DFT results

1. L10 FeNi (P4/mmm, #123), [110] axis strained uniaxially by -2%: EAM (force field) cell volume per atom 10 Å³ per atom; vs measured: unstrained FeNi (P4/mmm): volume = 11.49 Å³/atom (diffraction)